Simulation summary

Crystal; Symmetry; System; Method; Remark; Result; measured
AgZnVSO3; P1; -; DFT (LDA); doubtful: it includes the strain energy of another functional's geometry; enthalpy of formation -1.55 eV atom⁻¹; -
Mg2Pb3S5; R-3m, No. 166; -; r²SCAN+SOC; -; enthalpy of formation -0.95 eV atom⁻¹; -
Mo2N; R-3m; at 8 GPa; DFT-PBEsol; -; V/N 11.5 Å³/atom; Mo2N (I41/amd) at ambient pressure: volume 11.76 Å³/atom (diffraction)
Pb3SnS4; R-3m, No. 166; (0001) in-plane biaxial strain of +1.2%; DFT (r2SCAN); -; V/N 26.4 Å³/atom; -